{"compound": "GaInAsBi", "space_group": "P3m1, No. 156", "method": "LDA", "lattice constant a [Å]": 4.321, "lattice constant c [Å]": 7.123, "density [g/cm³]": 6.755, "mean distance to the nearest neighbour [Å]": 2.555, "shortest distance from In to its first shell of neighbours [Å]": 2.633, "longest distance from In to its first shell of neighbours [Å]": 2.865}
{"compound": "BaSrZr2O6 (barium strontium zirconium oxide)", "space_group": "Amm2, No. 38", "method": "PBEsol", "lattice constant a [Å]": 8.318, "lattice constant b [Å]": 5.884, "lattice constant c [Å]": 5.898, "density [g/cm³]": 5.792, "mean distance to the nearest neighbour [Å]": 2.212, "shortest distance from Zr to its first shell of neighbours [Å]": 2.056}
{"compound": "Al6P5As", "space_group": "P-4m2, No. 115", "method": "PBEsol", "lattice constant a [Å]": 3.894, "lattice constant c [Å]": 16.51, "density [g/cm³]": 2.599, "mean distance to the nearest neighbour [Å]": 2.379, "shortest distance from P to its first shell of neighbours [Å]": 2.374, "longest distance from P to its first shell of neighbours [Å]": 2.375}
{"compound": "PbTiTe3 (lead titanium telluride)", "system": "two-dimensional (2D) nanosheet", "method": "rev-vdW-DF2", "lattice constant a [Å]": 3.942, "mean distance to the nearest neighbour [Å]": 2.877, "height between the outermost atoms [Å]": 8.138}
{"compound": "Gd2PtAl6Si4", "space_group": "R-3m", "method": "PBE+U", "lattice constant a [Å]": 4.172, "lattice constant c [Å]": 51.28, "measured": "a = 4.162, c = 51.048 Å (293 K, diffraction)"}
{"compound": "ZrTiO4 (zirconium titanium oxide)", "space_group": "Cmmm, No. 65", "system": "-2.4% biaxial strain in the (100) plane", "method": "PBE", "lattice constant a [Å]": 6.783, "lattice constant b [Å]": 6.617, "lattice constant c [Å]": 3.058, "density [g/cm³]": 4.915, "mean distance to the nearest neighbour [Å]": 1.990, "shortest distance from O to its first shell of neighbours [Å]": 1.965, "measured": "unstrained ZrTiO4 (orthorhombic, Pbcn): density 5.15 g/cm³ (theoretical density from unit cell)"}
{"compound": "In8TeSSe6", "space_group": "P3m1, No. 156", "method": "r²SCAN+rVV10", "lattice constant a [Å]": 4.037, "lattice constant c [Å]": 33.90, "density [g/cm³]": 5.387, "mean distance to the nearest neighbour [Å]": 2.654}
{"compound": "Zn2SeTe", "space_group": "R3m, No. 160", "method": "PBEsol", "lattice constant a [Å]": 4.141, "lattice constant c [Å]": 81.02, "density [g/cm³]": 5.586, "mean distance to the nearest neighbour [Å]": 2.499, "shortest distance from Te to its first shell of neighbours [Å]": 2.580, "longest distance from Te to its first shell of neighbours [Å]": 2.628}
{"compound": "PbF2 (lead fluoride)", "space_group": "P4_2/mnm, No. 136", "system": "at 2.5 GPa", "method": "PBEsol", "lattice constant a [Å]": 5.472, "lattice constant c [Å]": 3.885, "density [g/cm³]": 7.002, "mean distance to the nearest neighbour [Å]": 2.392, "mean distance from the Pb site to its 6 nearest neighbours [Å]": 2.424, "measured": "PbF2 (phase not stated) at ambient pressure: density 8.24 g/cm³ (293 K, one of two values)"}
{"compound": "GaAlB2N4", "space_group": "Pmm2, No. 25", "method": "PBE+D3(BJ)", "lattice constant a [Å]": 2.939, "lattice constant b [Å]": 5.254, "lattice constant c [Å]": 5.083, "density [g/cm³]": 3.689, "mean distance to the nearest neighbour [Å]": 1.688}
{"compound": "GaBAsSb", "space_group": "R3m, No. 160", "system": "at 7.5 GPa", "method": "LDA", "lattice constant a [Å]": 3.195, "lattice constant c [Å]": 23.72, "density [g/cm³]": 6.588, "mean distance to the nearest neighbour [Å]": 2.180, "shortest distance from As to its first shell of neighbours [Å]": 1.957, "longest distance from As to its first shell of neighbours [Å]": 1.957}
{"compound": "Ta4Co7P6", "space_group": "Im-3m", "method": "PBE", "lattice constant a [Å]": 7.487}
{"compound": "NbW2IrO8 (niobium tungsten iridium oxide)", "space_group": "Cmmm, No. 65", "method": "PBE", "lattice constant a [Å]": 6.924, "lattice constant b [Å]": 6.973, "lattice constant c [Å]": 5.719, "density [g/cm³]": 9.390, "mean distance to the nearest neighbour [Å]": 1.988}
{"compound": "luzonite-type Ga3InN4", "method": "PBEsol", "lattice constant a [Å]": 4.619, "density [g/cm³]": 6.402, "mean distance to the nearest neighbour [Å]": 1.984}
{"compound": "SiSn", "space_group": "P63mc", "system": "-0.5% biaxial strain in the (0001) plane", "method": "PBE", "lattice constant a [Å]": 4.255, "lattice constant c [Å]": 7.054, "density [g/cm³]": 4.409, "mean distance to the nearest neighbour [Å]": 2.614, "shortest distance from Si to its first shell of neighbours [Å]": 2.614, "longest distance from Si to its first shell of neighbours [Å]": 2.634}
{"compound": "CoAu2AgSn4 intermetallic", "space_group": "P2/m, No. 10", "system": "+1% uniaxial strain along [010]", "method": "PBEsol", "lattice constant a [Å]": 5.401, "lattice constant b [Å]": 4.195, "lattice constant c [Å]": 7.307, "density [g/cm³]": 10.39, "mean distance to the nearest neighbour [Å]": 2.651, "shortest distance from Ag to its first shell of neighbours [Å]": 2.700}